FePO₃ (R3m, #160)
functional: PET-OMat-S (machine-learned potential)
GH: 18.75 GPa
Young's modulus (Voigt–Reuss–Hill average): 52.28 GPa
elastic tensor component C11: 173.1 GPa
elastic tensor component C12: 105.9 GPa
elastic tensor component C13: 44.84 GPa
elastic tensor component C33: 85.29 GPa

post-perovskite MgGeO3 (Cmcm)
functional: optB88-vdW
calculated minimum direct band gap: 2.160 eV
lab value: MgGeO3 (Pbca): optical gap = 5.68 eV (polycrystal, 295 K, diffuse reflectance)